First-principles data

Q: What does G0W0 from r2SCAN give for HfCa2O4 (Pbam, orthorhombic)?
A: The minimum over k of Ec(k) − Ev(k) in r2SCAN-based G0W0 is 6.27 eV and the direct QP gap minus fundamental QP gap (G_0W_0 from r2SCAN) is 0.00 eV.

Task: estimate the G0W0 from r2SCAN result for HgMg4S5 (R3m, rhombohedral).
Answer: minimum over k of Ec(k) − Ev(k) in r2SCAN-based G0W0 2.69 eV and direct QP gap minus fundamental QP gap (G_0W_0 from r2SCAN) 0.00 eV

Q: What does G0W0 from r2SCAN give for HgCd3Te4 (P-43m)?
A: The minimum over k of Ec(k) − Ev(k) in r2SCAN-based G0W0 is 1.23 eV and the direct QP gap minus fundamental QP gap (G_0W_0 from r2SCAN) is 0.00 eV.
When Cd0.75Hg0.25Te (alloy, F-43m) is measured, the optical gap is 1.03 eV (film, electrodeposited, annealed at 300 C, optical absorption).

Q: What does G0W0 from r2SCAN give for CdMg4S5 (R3m, rhombohedral)?
A: The minimum over k of Ec(k) − Ev(k) in r2SCAN-based G0W0 is 3.93 eV and the direct QP gap minus fundamental QP gap (G_0W_0 from r2SCAN) is 0.00 eV.

Q: What does G0W0 from r2SCAN give for Os2Si3 (P-4c2, tetragonal)?
A: The minimum over k of Ec(k) − Ev(k) in r2SCAN-based G0W0 is 1.15 eV and the direct QP gap minus fundamental QP gap (G_0W_0 from r2SCAN) is 0.08 eV.
As measured, Os2Si3 (Ru2Si3 type, orthorhombic, Pbcn) has a band gap of 2.3 eV (300 K, direct).

Task: estimate the G0W0 from r2SCAN result for Bi2Ba4O9 (P63/mmc, hexagonal).
Answer: minimum over k of Ec(k) − Ev(k) in r2SCAN-based G0W0 3.93 eV and direct QP gap minus fundamental QP gap (G_0W_0 from r2SCAN) 0.02 eV

Q: What does G0W0 from r2SCAN give for CdCa4S5 (R3m, rhombohedral)?
A: The minimum over k of Ec(k) − Ev(k) in r2SCAN-based G0W0 is 3.50 eV and the direct QP gap minus fundamental QP gap (G_0W_0 from r2SCAN) is 0.00 eV.

Task: estimate the G0W0 from r2SCAN result for LiErS2 (R-3m) (remark: 4f levels left out).
Answer: minimum over k of Ec(k) − Ev(k) in r2SCAN-based G0W0 4.75 eV and direct QP gap minus fundamental QP gap (G_0W_0 from r2SCAN) 1.15 eV

Q: What does G0W0 from r2SCAN give for SmTlS2 (R-3m, rhombohedral) (remark: 4f levels left out)?
A: The minimum over k of Ec(k) − Ev(k) in r2SCAN-based G0W0 is 3.60 eV and the direct QP gap minus fundamental QP gap (G_0W_0 from r2SCAN) is 0.85 eV.

Task: estimate the G0W0 from r2SCAN result for InO2H (Pmn21, orthorhombic).
Answer: minimum over k of Ec(k) − Ev(k) in r2SCAN-based G0W0 4.03 eV and direct QP gap minus fundamental QP gap (G_0W_0 from r2SCAN) 0.00 eV
As measured, it has an optical gap of 3.7 eV (at an unstated temperature, by diffuse reflectance, on a powder).

Task: estimate the G0W0 from r2SCAN result for In2CaCl4 (Pbam, orthorhombic).
Answer: minimum over k of Ec(k) − Ev(k) in r2SCAN-based G0W0 4.22 eV and direct QP gap minus fundamental QP gap (G_0W_0 from r2SCAN) 0.00 eV

Q: What does G0W0 from r2SCAN give for SnCa2O4 (Pbam, orthorhombic)?
A: The minimum over k of Ec(k) − Ev(k) in r2SCAN-based G0W0 is 5.21 eV and the direct QP gap minus fundamental QP gap (G_0W_0 from r2SCAN) is 0.03 eV.
When it is measured, the band gap is 5.05 eV.

Q: What does G0W0 from r2SCAN give for In2MgCl4 (Pbam, orthorhombic)?
A: The minimum over k of Ec(k) − Ev(k) in r2SCAN-based G0W0 is 3.38 eV and the direct QP gap minus fundamental QP gap (G_0W_0 from r2SCAN) is 0.00 eV.

Task: estimate the G0W0 from r2SCAN result for Na2GeTe4 (P21/c, monoclinic) (start: r²SCAN).
Answer: minimum over k of Ec(k) − Ev(k) in r2SCAN-based G0W0 1.72 eV and direct QP gap minus fundamental QP gap (G_0W_0 from r2SCAN) 0.09 eV

Q: What does G0W0 from r2SCAN give for GaZn3AgS5 (C2221, orthorhombic) (start: r²SCAN)?
A: The minimum over k of Ec(k) − Ev(k) in r2SCAN-based G0W0 is 2.96 eV and the direct QP gap minus fundamental QP gap (G_0W_0 from r2SCAN) is 0.00 eV.